DFT results

Crystal & Space group & experimental value & Method & Remark & Maximum zone-center phonon frequency (no LO-TO splitting) [cm⁻¹] \\
\hline
diamond cubic Si & - & highest zone-centre phonon = 520 cm⁻¹ (diamond cubic, single crystal, micro-Raman) & BLYP & without LO-TO splitting & 490 \\
rock-salt YbTe & - & zone-centre TO phonon = 98 cm⁻¹ (IR) & B3LYP & without LO-TO splitting & 92 \\
zinc-blende GaSb & F-43m & highest zone-centre phonon = 225.6 cm⁻¹ (zinc blende, Raman scattering) & r²SCANh & without LO-TO splitting & 227 \\
Ta4AlC3 & P63/mmc & highest zone-centre phonon = 685 cm⁻¹ (α, highest Raman-active mode, E1g, Raman spectroscopy) & HSE06+D3 & without LO-TO splitting & 727 \\
chalcopyrite CuGaS2 & - & highest zone-centre phonon = 372 cm⁻¹ (chalcopyrite, Raman spectroscopy) & PBE & without LO-TO splitting & 339 \\
rock-salt KCl & Fm-3m & highest zone-centre phonon = 145.4 cm⁻¹ & r²SCAN+rVV10 & without LO-TO splitting & 155 \\
Ca(OH)2 & P-3m1 & highest zone-centre phonon = 3637 cm⁻¹ (portlandite, powder, FTIR) & PBEsol & without LO-TO splitting & 3660 \\
1T-PtS2 & - & PtS2 (P-3m1): highest zone-centre phonon = 343 cm⁻¹ (film, Raman) & r2SCAN & without LO-TO splitting & 340 \\